DFT results

Q: What does r²SCAN give for NiSi2Tb in No. 63?
A: The enthalpy of formation is -0.89 eV/atom.

Q: What does r²SCAN give for the (111) facet of La2PtRh in No. 221?
A: The specific surface energy is 0.90 J/m^2.

Q: What does the study of doping limits (r²SCAN+rVV10, against HSE06's band edges) give for As2Be2Ca in No. 164?
A: The Fermi-level limit for hole doping, measured upward from the top of the valence band is -1.17 eV and the n-type doping limit below the conduction band minimum is 0.11 eV.

Q: What does r²SCAN give for Au2NpSi2 in No. 139?
A: The maximum local magnetic moment is 3.84 μ_B, the saturation magnetisation μ_0M_s is 0.00 T, the magnitude of the spin polarization at the Fermi level is 0.0 % and the energetic preference for ferromagnetism over the lowest-lying alternative ordering is -8 meV per magnetic atom.

Task: estimate the diffusion Monte Carlo on cohesion (with LDA's fixed nodes, against r²SCAN+rVV10) result for BaBe2O3 in R3.
Answer: change in cohesive energy on going from DFT to diffusion QMC -0.32 eV/atom

Q: What does r²SCAN give for CsLiLu2O4 in No. 160?
A: The enthalpy of formation is -2.97 eV/atom.

Q: What does an optimally tuned hybrid (PBE-based, with a spin-orbit correction) give for smithsonite (zinc(II) carbonate)?
A: The calculated energy difference ΔE_g between the smallest direct and fundamental band gaps using the optimally tuned (OT) hybrid is 0.97 eV.

Task: estimate the GGA-PBE result for the (010) facet of AsTeY in No. 63.
Answer: work function Φ 5.74 eV

Task: estimate the band alignment in G0W0 (on r²SCAN's bands) result for the (010) facet of F9PbSb in No. 15.
Answer: G0W0 ionization potential 13.29 eV and G0W0 electron affinity of the most stable surface 9.40 eV

Q: What does r²SCAN+U give for Ba2NiO3 in No. 71?
A: The calculated smallest direct band-gap energy E_g,dir is 1.22 eV.

Q: What does HSE give for Pr2OSe2 in P21/c (remark: 4f levels left out)?
A: The calculated band gap E_g is 2.90 eV.

Task: estimate the r²SCAN+rVV10 result for CoSi3Th2 in No. 44.
Answer: calculated band gap E_g 0.00 eV

Q: What does r²SCAN+rVV10 give for the (0001) facet of S2ScTl in No. 194?
A: The ionization potential (IP) is 4.32 eV.

Task: estimate the r²SCAN result for GaHoIr in No. 62.
Answer: volumetric mass density 12.70 g/cc, decomposition energy (negative if stable) -27 meV/atom and Fermi-level density of states 0.51 per eV per atom

Q: What does HSE give for CsInO6Zr2 in No. 2?
A: The calculated band gap E_g is 5.40 eV.

Q: What does r²SCAN+rVV10 give for CaSeO4·2H2O in C2/c?
A: The enthalpy of formation is -1.47 eV/atom.
When CaSeO4·2H2O (C2/c) is measured, the formation enthalpy is -407.9 kcal/mol for CaSeO4(H2O)2 (298 K).

Task: estimate the RPBE result for the (0001) surface of ThCuSi in P63/mmc.
Answer: RPBE adsorption energy of C 0.74 eV

Task: estimate the DFT code (PBEsol) result for BN: monolayer hexagonal BN with 2 N removed, structure 64fdb4.
Answer: total energy change from the initial state 3.24 eV

Task: estimate the r²SCAN+rVV10 result for the (001) surface of Sr12O11 in P4/mmm.
Answer: specific surface energy 0.48 J/m^2

Q: What does r²SCAN+D4 give for BOF (boron fluoride oxide) in No. 14?
A: The net magnetization is 0.00 Bohr magnetons per atom.

Q: What does r²SCAN+rVV10 give for CsI2Br (cesium diiodobromide) in No. 62?
A: The enthalpy of formation is -1.06 eV/atom.

Q: What does VASP (PBEsol) give for as-grown Ge:Ga (Ga concentration 10^20.08 cm⁻³, growth at 800 °C) (remark: an upper limit)?
A: The log₁₀(compensating charge density/cm⁻³) is 12.

Task: estimate the r²SCAN+rVV10 result for K2NiF4-type caesium tetrachlorocadmate.
Answer: net magnetization 0.00 Bohr magnetons per atom

Task: estimate the r²SCAN+rVV10 result for Gd2CI2 in P-3m1 (remark: the magnetic order is undecided).
Answer: net magnetization 0.00 Bohr magnetons per atom

Q: What does r²SCAN+rVV10, averaged at 300 K give for BeF5In in No. 2?
A: The average effective mass of holes is 7.43 mₑ.

Q: What does HSE give for CaLu2O4 in No. 227?
A: The calculated band gap E_g is 5.44 eV.

Q: What does r²SCAN+rVV10 give for ThOTe (thorium oxide telluride) in No. 129?
A: The cell volume per atom is 21.7 A^3/atom.
Experimentally, it has a volume of 21.27 Å³/atom (100 K, diffraction).

Task: estimate the r²SCAN result for Ni2P2Th in No. 62.
Answer: calculated band gap E_g 0.00 eV

Q: What does HSE (33% exact exchange) defect energies in mass action give for ZnTe, doped with 10^16.75 cm⁻³ As, grown at 750 °C with anion share 0.35 (remark: in holes, at the solubility limit)?
A: The log10 of the maximum achievable doping in cm⁻³ is 19.08.

Q: What does r²SCAN give for NiSi2 (nickel disilicide) in No. 58?
A: The calculated band gap E_g is 0.00 eV.

Q: What does r²SCAN give for KNa2RhH4 in I4/m?
A: The volumetric mass density is 2.92 g/cc, the decomposition energy (negative if stable) is 45 meV/atom and the energy of cohesion is 2.52 eV/atom.

Task: estimate the GGA-PBE result for Ba3GeO in No. 221.
Answer: cell volume per atom 31.5 A^3/atom